r²SCAN+D3(BJ) gives Li6CuGa [P-6m2, no. 187] a theoretical band gap of 0.00 eV.

PW91 predicts that NaLi2F3 [Immm] (at 6 GPa) has a theoretical lowest direct bandgap of 8.239 eV.

PBEsol predicts that a sheet of Sn3S4Se2 (on the lattice of W3S4Se2) has an average nearest-neighbor distance of 2.474 angstrom, a thickness d from the bottommost to the topmost atom of 6.503 angstrom and a mean bond length between the Sn site and its 6 nearest neighbours of 2.725 angstrom.

r2SCAN gives Ti2BiAlO6 [P4/mmm] (at 2.5 GPa) an atomic volume of 11.8 Å³/atom.

PET-OMat-S (machine-learned potential) gives CoPt2Ni9 [P4/mmm, no. 123] (remark: without LO-TO splitting) a highest optical phonon frequency at Γ of 268 cm^-1.

PBEsol predicts that Na2HOI [Pnma, no. 62] has a formation energy per atom of -1.36 eV/atom.

PBE gives LiPt6Mg [P4/mmm, no. 123] (in the LiPt6Zn lattice) a density of states N(E) averaged over approximately E_F ± 0.2 eV of 0.696 states/eV per atom.

PBE predicts that HfMoCo2Si2 [Pmc21, no. 26] (biaxially strained by +1.5% in the (001) plane) has an atomic volume of 13.7 Å³/atom.

PBE+D3(BJ) predicts that SnHfS4 [P3m1, no. 156] (in the SnPtS4 lattice) has a reciprocal of the direction-averaged inverse hole effective mass of 0.531 m₀.

MACE-MPA-0+D3(BJ) (machine-learned potential) predicts that tetragonal CsAuCl3 perovskite [I4/mmm] (+2.4% uniaxial strain along [001]) has an elastic strain energy of 2.041 meV per atom and a uniaxial stress σ (positive in tension) of 0.855 GPa.

PBE gives SnSi4C5 [R3m, no. 160] (+1.5% [1-100]/[0001] shear strain) an average nearest-neighbor distance of 1.911 angstrom, a d_min(Sn–first shell) of 2.060 angstrom and a maximum first-shell bond length around tin of 2.214 angstrom.

AM05 gives RbZn2BO3Br2 [R32, no. 155] a CBM effective mass of 0.44 m₀.

PET-OMat-S (machine-learned potential) gives Ba2CeWS6 [P4/mmm] (remark: without LO-TO splitting) a highest optical phonon frequency at Γ of 397 cm^-1.

PET-MAD-S 1.6 (machine-learned potential) gives CaMgCuS3 [P-62m] a G_Hill of 6.10 GPa, a VRH-averaged elastic modulus E of 17.74 GPa, a maximum phonon frequency at Γ (simulation cell) of 332.4 cm^-1 and an energy relative to the P-6 ordering of 8.179 meV per atom.

HSE06 gives SnSSe [P63mc, no. 186] a theoretical band gap of 1.20 eV. Measurements on SnSSe (alloy, P-3m1) find a band gap of 1.59 eV (nanostructure, diffuse reflectance).

rVV10 gives a 2D sheet of Ge2MoCrTe6 (uniaxial strain ε_yy = +2%, y in-plane and ⊥ shortest lattice vector) an IP of 5.13 eV.